orthorhombic NiPdIn₂ (Pmm2), biaxial ε∥ = +0.5%, (001) plane by GAM -> V/N 17.4 Å³ per atom
orthorhombic Lu₂SSe₂ (Immm) by PBEsol -> V/N 25.1 Å³ per atom
Pb2HfTiO6 (P4/mmm) by PBEsol -> V/N 13.0 Å³ per atom
cubic Cu₄Al (P2₁3), biaxial ε∥ = +2%, (110) plane by PBEsol -> V/N 12.5 Å³ per atom
rhombohedral Nb₂Co₃Mo (R3̄m) by r²SCAN+rVV10 -> V/N 13.5 Å³ per atom
monoclinic LuScTa₂O₈ (P2), biaxial ε∥ = +1.5%, (100) plane by r2SCAN -> V/N 12.3 Å³ per atom
Sc2FeAl4Ge2 (I4/mmm) by HSE06 -> V/N 16.9 Å³ per atom
rhombohedral In₃GaAsSb₃ (R3m), biaxial ε∥ = +1.6%, (101̄0) plane by r2SCAN -> V/N 32.6 Å³ per atom
triclinic HfZr₂S₅Te (P1), biaxial ε∥ = -2%, (001) plane by rev-vdW-DF2 -> V/N 23.3 Å³ per atom
trigonal B₄NP₂As (P3m1), pressure: 2.5 GPa by SG4 -> V/N 10.4 Å³ per atom
rhombohedral NiMoF₆ (R3̄), +2.4% strain applied along the [0001] axis by MACE-MPA-0 (machine-learned potential) -> V/N 14.3 Å³ per atom
orthorhombic Ta₄Pd (Fmmm) by EAM (force field) (remark: doubtful: it relaxed to a cell whose proportions differ from the given one's by over 8%) -> V/N 17.7 Å³ per atom
CuCr2Se4 (Fd-3m), -0.75% uniaxial strain along [111] by PBEsol -> V/N 19.0 Å³ per atom; vs lab value: unstrained CuCr2Se4 (Fd-3m): volume 19.72 Å³/atom (293 K, diffraction)
tetragonal Ti₃Ni₄ (I4/mmm) by HSE06 -> V/N 13.0 Å³ per atom; vs lab value: Ti3Ni4 (R-3): volume 13.03 Å³/atom (293 K, diffraction)
tetragonal Zr₂FePd (P4/mmm), parallel spin configuration by WC -> V/N 16.9 Å³ per atom
rhombohedral H₄MnBi₃NS₆ (R3) by HSE06 -> V/N 20.4 Å³ per atom